Simulation summary

We ran HSEsol on a 2D slab of AlCl6Rh and found that its conduction band minimum below the vacuum level is 4.5 eV.
When monoclinic AsIn2P [Cm, #8] is calculated with HSE12, the computed minimum vertical band gap is 1.090 eV.
When a sheet of C3NH5Br [P-1] (2 layers) is calculated with r²SCAN, the harmonic mean of the directional hole effective masses is 6.784 mₑ.
We ran GGA-PBEsol on rhombohedral BaIrNiZn [R3m, #160] and found that its near-Fermi-level density of states (DOS, window half-width ≈ 0.2 eV) is 0.559 states/eV per atom, its Fermi velocity averaged over the Fermi surface is 3.632 10⁵ m/s, its arithmetic mean of the Voigt and Reuss shear moduli is 25.86 GPa, its VRH-averaged elastic modulus E is 70.00 GPa, its second-order elastic constant C11 is 186.9 GPa and its second-order elastic constant C12 is 85.89 GPa.
We ran r²SCAN on the monoclinic CGe4Sn (010) surface [Cm, #8] (t_film = 7.6 Å) and found that its ⟨d_NN⟩ is 2.149 Å, its slab thickness between the outermost nuclei is 6.637 Å and its smallest interatomic separation is 1.872 Å.
We ran HSE on the monoclinic FePdSb4 (010) surface [P21/c, #14] (t_film = 9.5 Å) (remark: doubtful: the cells may differ in a second way, such as a distortion that only some of them made, so their differences needn't come from the stated change) and found that its vacuum work function is 4.5 eV.
When monoclinic lead dioxide (PbO2) [C2/m, #12] is calculated with TM, the near-Fermi-level density of states (DOS, window half-width ≈ 0.2 eV) is 0.155 states/eV per atom.
We ran HSE on the monoclinic Ba6PtS5 (010) surface [C2/m, #12] (t_film = 20.1 Å) and found that its conduction band minimum below the vacuum level is 1.8 eV.
We ran AM05 on orthorhombic MoV11 [Immm, #71] and found that its near-Fermi-level density of states (DOS, window half-width ≈ 0.4 eV) is 1.544 states/eV per atom.
We ran r²SCAN+D3(BJ)-ATM+SOC on hexagonal In2SSe [P63mc, #186] and found that its harmonic mean of the directional hole effective masses is 0.287 mₑ.
We ran OFR2 on Sc at the Pt position in L12 Pt3Ti (16.7% Sc substitution) and found that its near-Fermi-level density of states (DOS, window half-width ≈ 0.4 eV) is 0.862 states/eV per atom.
We ran GGA-PBEsol on P substituting for C (site 2 of 2) in Ta4AlC3 [P63/mmc] (4.17% P) and found that its near-Fermi-level density of states (DOS, window half-width ≈ 0.4 eV) is 0.325 states/eV per atom.
We ran HSE on chalcopyrite zinc tin nitride [I-42d, #122] and found that its computed largest energy gap near the Fermi level is 1.204 eV and its computed highest occupied to lowest unoccupied eigenvalue gap is 1.204 eV.
When the (10-10) surface of HfCuZn [P-62m] (17.5 Å film) is calculated with r²SCAN, the ⟨d_NN⟩ is 2.565 Å, the slab thickness between the outermost nuclei is 16.23 Å and the smallest interatomic separation is 2.466 Å.
When the neutral Mg self-interstitial in cubic BiInMg [F-43m, #216] (24-atom supercell) is calculated with PBEsol0 (remark: doubtful), the total spin magnetic moment of the cell is 0.248 μB and the largest local spin magnetic moment μ_spin is 0.010 μB.
As measured, KSnF3 (P-1) has a volume of 19.00 Å³/atom (293 K, diffraction). When rhombohedral potassium trifluorostannate(II) (KSnF3) [R-3, #148] is calculated with SevenNet-0 (machine-learned potential), the cell volume per atom is 19 Å³ per atom.
When the trigonal Mo5Ta (11-20) surface [P-3m1, #164] (t_film = 4.5 Å) is calculated with r²SCAN, the surface formation energy is 3.0 J/m2.
We ran HSE on the tetragonal Cu4La3O2P4 (101) surface [I4/mmm, #139] (t_film = 11.8 Å) (remark: doubtful) and found that its vacuum work function is 4.3 eV.
We ran GGA-PBEsol on the tetragonal Co5Pd (110) surface [P4/mmm, #123] (t_film = 5.4 Å) (remark: doubtful) and found that its spin polarization near the Fermi level is -72.60 %.
We ran DFT-LDA on Hf2ZrTiSe8 [P2/m] and found that its near-Fermi-level density of states (DOS, window half-width ≈ 0.4 eV) is 0.225 states/eV per atom.
When Pt3NiO8 [R-3m] is calculated with GGA-PBEsol (remark: doubtful: it includes the strain energy of another functional's geometry), the formation energy from the elements is -0.6 eV per atom.
We ran optB88-vdW on the tetragonal CNZr4 (110) surface [I41md, #109] (t_film = 10.8 Å) (remark: doubtful: it includes the strain energy of another functional's geometry) and found that its surface formation energy is 2.4 J/m2.
When the (110) surface of MgNi2Al [Fm-3m] (8.3 Å film) is calculated with PET-OMat-S (machine-learned potential), the surface formation energy is 1.4 J/m2.
We ran r²SCAN+rVV10 on the tetragonal Ge2Pd2Sr (100) surface [I4/mmm, #139] (t_film = 8.7 Å) (remark: doubtful: it includes the strain energy of another functional's geometry) and found that its surface formation energy is 1.2 J/m2.